Computed values

Within DFT (r2SCAN), orthorhombic ZnSiN2 in Pna21 (-0.5% biaxial strain in the (001) plane) is found to have an a-axis length of 5.209 Å, a b-axis length of 6.222 Å, a unit-cell parameter c of 5.034 Å, a ρ of 4.946 g/cm³, a mean nearest-neighbor separation of 1.807 Å and a distance from zinc to the closest atom in its first coordination shell of 2.022 Å. In experiments on ZnSiN2 (Pna21), a = 5.246, b = 6.28, c = 5.022 Å (powder XRD, on the paper's own axes).
Within DFT (r2SCAN), beta-NaFeO2-type MgSiN2 (biaxial ε∥ = +0.75%, (100) plane) is found to have an a-axis length of 5.245 Å, a b-axis length of 6.502 Å, a unit-cell parameter c of 5.022 Å, a ρ of 3.118 g/cm³, a mean nearest-neighbor separation of 1.827 Å and a distance from magnesium to the closest atom in its first coordination shell of 2.073 Å. Experiment gives MgSiN2 (Pna21) a = 5.271, b = 6.469, c = 4.984 Å (10 K, time-of-flight neutron powder diffraction, on the paper's own axes). Experiment gives unstrained MgSiN2 (Pna21) a density of 3.12 g/cm³ (X-ray density, X-ray powder diffraction).
Within r2SCAN+rVV10, graphite (C) in P63/mmc (+2% uniaxial strain along [1-100]) is found to have an a-axis length of 2.490 Å, a unit-cell parameter c of 6.686 Å, a ρ of 2.248 g/cm³, a mean nearest-neighbor separation of 1.423 Å, a distance from carbon to the closest atom in its first coordination shell of 1.423 Å and a distance from C to its farthest first-shell neighbor of 1.442 Å. Experiment gives unstrained C (2H graphite, P63/mmc) a = 2.47, c = 6.724 Å (X-ray powder diffraction). Experiment gives unstrained C (hexagonal, P63/mmc) a density of 2.26 g/cm³ (293 K).
cubic RuTe2 was studied in DFT (r2SCAN), where its a-axis length equals 6.440 Å, its ρ equals 8.861 g/cm³, its mean nearest-neighbor separation equals 2.667 Å, its distance from tellurium to the closest atom in its first coordination shell equals 2.667 Å and its distance from Te to its farthest first-shell neighbor equals 2.826 Å. Experiment gives RuTe2 (Pa-3) a = 6.37 Å (C2 (pyrite type), diffraction) and a density of 9.066 g/cm³ (pyrite).
Ti6AlSiC4 in P-6m2 was studied in DFT (r2SCAN), where its a-axis length equals 3.069 Å, its unit-cell parameter c equals 18.14 Å, its ρ equals 4.379 g/cm³ and its mean nearest-neighbor separation equals 2.216 Å. In the lab, Ti3Si0.5Al0.5C2 (alloy, P63/mmc) shows a density of 4.35 g/cm³ (polycrystal, 298 K).
Ca5S4Se in C2/m was studied in DFT (r2SCAN), where its a-axis length equals 13.47 Å, its b-axis length equals 4.061 Å, its unit-cell parameter c equals 9.951 Å, its ρ equals 2.857 g/cm³, its mean nearest-neighbor separation equals 2.845 Å and its β (conventional cell) equals 119.5 °.
Within DFT (r2SCAN), AlBP2 in Pmn21 (+2.4% uniaxial strain along [001]) is found to have an a-axis length of 3.467 Å, a b-axis length of 6.285 Å, a unit-cell parameter c of 5.871 Å, a ρ of 2.589 g/cm³, a mean nearest-neighbor separation of 2.084 Å and a distance from phosphorus to the closest atom in its first coordination shell of 1.976 Å.
Within DFT (r2SCAN), Li2CdSiSe2STe in Cm (+1.6% biaxial strain in the (001) plane) is found to have an a-axis length of 8.352 Å, a b-axis length of 8.302 Å, a unit-cell parameter c of 6.971 Å, a ρ of 3.958 g/cm³, a mean nearest-neighbor separation of 2.358 Å and a distance from tellurium to the closest atom in its first coordination shell of 2.522 Å.
Within DFT (r2SCAN), chalcopyrite BeSiN2 is found to have an a-axis length of 4.054 Å, a unit-cell parameter c of 8.120 Å, a ρ of 3.242 g/cm³, a mean nearest-neighbor separation of 1.749 Å, a distance from silicon to the closest atom in its first coordination shell of 1.742 Å and a distance from Si to its farthest first-shell neighbor of 1.742 Å. When BeSiN2 (wurtzite, P63mc) is measured, the density is 3.12 g/cm³ (pycnometric).
Within DFT (r2SCAN), Cu3AsS4 in P-43m is found to have an a-axis length of 5.259 Å, a ρ of 4.497 g/cm³, a mean nearest-neighbor separation of 2.274 Å, a distance from sulfur to the closest atom in its first coordination shell of 2.270 Å and a distance from S to its farthest first-shell neighbor of 2.298 Å. Measurements on Cu3AsS4 (enargite, Pmn21) find a density of 4.5 g/cm³.
SrLa2Se4 in Fd-3m was studied in DFT (r2SCAN), where its a-axis length equals 12.65 Å, its ρ equals 4.468 g/cm³ and its mean nearest-neighbor separation equals 3.004 Å.
PdSe2 in P21/c (at 3 GPa) was studied in DFT-PBEsol, where its a-axis length equals 3.889 Å, its b-axis length equals 5.961 Å, its unit-cell parameter c equals 6.062 Å, its ρ equals 7.487 g/cm³, its mean nearest-neighbor separation equals 2.454 Å and its distance from selenium to the closest atom in its first coordination shell equals 2.431 Å. In experiments on PdSe2 (distorted pyrite-type orthorhombic, Pbca) at ambient pressure, the density is 6.77 g/cm³.
Within DFT (r2SCAN), ZrCu2Si2 in Fmmm is found to have an a-axis length of 5.296 Å, a b-axis length of 5.298 Å, a unit-cell parameter c of 10.16 Å, a ρ of 6.399 g/cm³, a mean nearest-neighbor separation of 2.424 Å and an average distance between Si and its 5 nearest neighbours of 2.326 Å.
Ga2Al2PSb3 in Cm was studied in DFT (r2SCAN), where its a-axis length equals 14.01 Å, its b-axis length equals 4.224 Å, its unit-cell parameter c equals 7.336 Å, its ρ equals 4.580 g/cm³, its mean nearest-neighbor separation equals 2.522 Å and its β (conventional cell) equals 100.0 °.
Within DFT (r2SCAN), ordered Ba0.75Ca0.25Te in Cmmm (biaxial ε∥ = -1%, (001) plane) is found to have an a-axis length of 9.670 Å, a b-axis length of 13.67 Å, a unit-cell parameter c of 4.919 Å, a ρ of 4.915 g/cm³, a mean nearest-neighbor separation of 3.368 Å and a distance from calcium to the closest atom in its first coordination shell of 3.292 Å.
Within DFT (r2SCAN), Hf2Zr3MoN6 in P-62m is found to have an a-axis length of 5.381 Å, a unit-cell parameter c of 5.519 Å, a ρ of 9.726 g/cm³ and a mean nearest-neighbor separation of 2.250 Å.